Calculated properties

* tetragonal TaFe6Ga [P4/mmm], +1.5% [001] uniaxial strain: DFT (r2SCAN) magnetization M 1.53 μ_B/atom
* orthorhombic CrHfCN [Imma]: hybrid DFT (HSE06) computed energy gap 0.00 eV
* hexagonal InScN2 [P-6m2]: RPA@r2SCAN energy per atom referenced to the P-3m1-ordered phase with 50% unlike pairs 23.72 meV/atom
* cubic Cd3GeTe4 [Pm-3m]: rMS-RPBEl near-Fermi-level density of states (DOS, window half-width ≈ 0.2 eV) 0.339 states/eV per atom
* tetragonal Ir3Co [I4/mmm], +2% strain along the [001] axis, no transverse cell relaxation: DFT-PBEsol mean NN distance 2.650 Å, shortest Co–X distance (X in the first shell) 2.650 Å, longest Co–neighbour distance in the first coordination sphere 2.680 Å
* monoclinic Ta3SBr7 [Cm], -3% [010] uniaxial strain: HSE12 computed energy gap 1.82 eV
* moncheite (PtTe2), biaxially strained by +2% in the (0001) plane: hybrid DFT (HSE06) mean atomic volume 25.4 Å3/atom; vs measured: unstrained PtTe2 (P-3m1): volume 24.43 Å³/atom (diffraction)
* cubic ScAgCd2 [Fm-3m]: DFT (LDA) elastic stiffness constant C44 83.66 GPa, Voigt-Reuss-Hill Poisson ratio ν_VRH 0.334
* cubic TiO: hybrid DFT (HSE06) computed energy gap 0.00 eV
* scheelite-type YVO4 [I4_1/a], -3% [001] uniaxial strain: DFT-PBEsol ΔE vs. the undeformed cell 5.908 meV/atom, axial stress under uniaxial loading (tensile positive) -5.361 GPa
* tetragonal VCr2Mn3 [P4/mmm]: SCAN (remark: doubtful: it includes the strain energy of another functional's geometry) E_f 0.07 eV atom⁻¹
* monoclinic C6H2F4 [P2_1/c]: HSE06+D3(BJ) (remark: doubtful: it includes the strain energy of another functional's geometry) E_f -0.63 eV atom⁻¹
* orthorhombic HgZn4S3Se2 [Imm2]: hybrid DFT (HSE06) computed direct band gap 2.032 eV
* NbCo4Ge3 [I4/mmm]: DFT-PBEsol softest optical mode frequency at q = 0 (negative if unstable) 71.60 cm-1
* trigonal AgCo4Ni3 [P3m1], biaxially strained by -0.75% in the (0001) plane: DFT-PBEsol computed energy gap 0.00 eV
* C6Cl6 [P21/c], +0.5% biaxial strain in the (100) plane: HSE06+D3 mean atomic volume 20.2 Å3/atom
* monoclinic LiAlSiGeO6 [P2]: GW (G₀W₀@HSE06) computed energy gap 7.99 eV
* tetragonal MnCoLi2 [P4/mmm]: DFT-PBEsol (remark: doubtful) mean Li-site bond distance (CN = 12) 2.609 Å
* MgMn2PbO6 [R3]: DFT (r2SCAN) computed energy gap 0.00 eV
* tetragonal LiKSO4 [I-4]: B1WC computed energy gap 7.21 eV
* trigonal ZrMo2SiC4 [P3m1]: DFT (r2SCAN) mean atomic volume 12.9 Å3/atom
* rhombohedral Hg2BiSbO6 [R-3]: LDA (VWN) computed direct band gap 1.968 eV
* rhombohedral Zr2RhCo [R-3m]: PET-OMat-S (machine-learned potential) isotropic shear modulus μ (Hill approximation) 20.79 GPa, Young's modulus (Voigt–Reuss–Hill average) 59.62 GPa, highest Γ-point phonon frequency of the simulation cell 192.2 cm-1, Voigt-Reuss-Hill Poisson ratio ν_VRH 0.434, vL (polycrystal) 4.615 km/s, transverse wave speed cT in a polycrystalline solid 1.579 km/s
* orthorhombic NiPtSi2 [Pmc2_1], using the IrPtSi2 cell parameters: DFT (r2SCAN) mean NN distance 2.369 Å, mean Ni-site bond distance (CN = 10) 2.604 Å
* rhombohedral KAgCl3 [R-3c], biaxially strained by -0.8% in the (0001) plane: PET-OMat-S (machine-learned potential) ΔE vs. the undeformed cell 0.478 meV/atom, mean in-plane normal stress in the tension-positive convention -0.363 GPa
* trigonal Co2Ga2Sn [P-3m1]: HSE12 near-Fermi-level density of states (DOS, window half-width ≈ 0.2 eV) 0.394 states/eV per atom, isotropic shear modulus μ (Hill approximation) 64.37 GPa, Young's modulus (Voigt–Reuss–Hill average) 169.4 GPa, elastic stiffness constant C11 245.9 GPa, elastic stiffness constant C12 109.4 GPa, elastic stiffness constant C13 90.97 GPa
* trigonal Sn2NbSe2Te4 [P3m1]: r2SCAN+D3(BJ) crystal density 6.473 g/cc, mean NN distance 2.821 Å, lattice parameter along the a axis 3.875 Å, lattice parameter c 19.70 Å, mean Sn-site bond distance (CN = 6) 2.816 Å
* Hf3Nb3Pt2 [Pmm2]: hybrid DFT (HSE06) mean atomic volume 18.2 Å3/atom
* cubic Ni7Si [Fm-3m]: DFT (LDA) (remark: doubtful: it includes the strain energy of another functional's geometry) E_f -0.25 eV atom⁻¹
* monoclinic V2MnSn5Si [C2], biaxially strained by +3.6% in the (001) plane: DFT-PBEsol (remark: doubtful) computed energy gap 0.00 eV
* trigonal Ga5Al3TeSe7 [P3m1], biaxially strained by -2.25% in the (0001) plane: SCAN computed direct band gap 0.890 eV
* orthorhombic Mg3MoN3 [Cmcm], biaxially strained by -0.8% in the (001) plane: hybrid DFT (HSE06) near-Fermi-level density of states (DOS, window half-width ≈ 0.4 eV) 0.067 states/eV per atom